First-principles data

Crystal; Space group; System; measured; Theory; Remark; Result
Sc₄RhCu₂Ga (101̄0) surface; R3̄m; d_slab = 5.3 Å; -; SG4; doubtful: it includes the strain energy of another functional's geometry; surface energy per unit area 1.69 J/m²
Y₄AuAl₃ (110) surface; P4/mmm; d_slab = 12.6 Å; -; r²SCAN+SOC; -; electron work function 3.56 eV
Ba₄PdAg₃; Pmm2; Au_Pd center, 1 out of 4; -; r2SCAN; -; "a-axis length 4.625 Å; cell length b 4.895 Å; c lattice constant 12.40 Å; mean dopant-site bond length (CN = 2) 3.011 Å; ΔV/V (per-atom volumes) 0.620 %"
TiNbW4N6; Pmm2; -; -; r2SCAN; -; near-Fermi-level density of states (DOS, window half-width ≈ 0.4 eV) 0.399 states/eV per atom
bcc vanadium metal; -; Li_V center, 1 out of 32; -; HSE06; -; near-Fermi-level density of states (DOS, window half-width ≈ 0.4 eV) 1.151 states/eV per atom
Sc₆ReO₁₂; R3̄; -; a = 9.248, c = 8.72 Å (single crystal, single-crystal X-ray diffraction); HSE06; -; "a-axis length 9.235 Å; c lattice constant 8.691 Å"
CsRhSe₂ (112̄0) surface; P3̄m1; d_slab = 7.7 Å; -; r2SCAN; -; surface energy per unit area 0.46 J/m²
Sc3AgIn2; P-3m1; Au substituting for Ag, 1 in 6; -; r2SCAN; -; near-Fermi-level density of states (DOS, window half-width ≈ 0.4 eV) 0.733 states/eV per atom
La₂Pd₆Zn; P3̄m1; -; -; LDA; -; near-Fermi-level density of states (DOS, window half-width ≈ 0.2 eV) 0.260 states/eV per atom
Nb₂Ru; -; (001) slab, ~10 Å thick, outermost Nb replaced by V; -; PBEsol; -; "mean nearest-neighbour distance 2.623 Å; separation of the outermost nuclei along the surface normal 7.327 Å; nearest-neighbour separation between a substitutional atom and the host film 2.556 Å"
ZnSnBi2; I-42d; In substituting for Sn, 1 in 8; -; LDA; doubtful: it includes the strain energy of another functional's geometry; ΔE_sub -0.10 eV
ordered Sc₂Se₁.₅Te₀.₂₅S₁.₂₅; P2/m; -; -; r²SCAN+D3(BJ); -; ΔE_f -1.97 eV per atom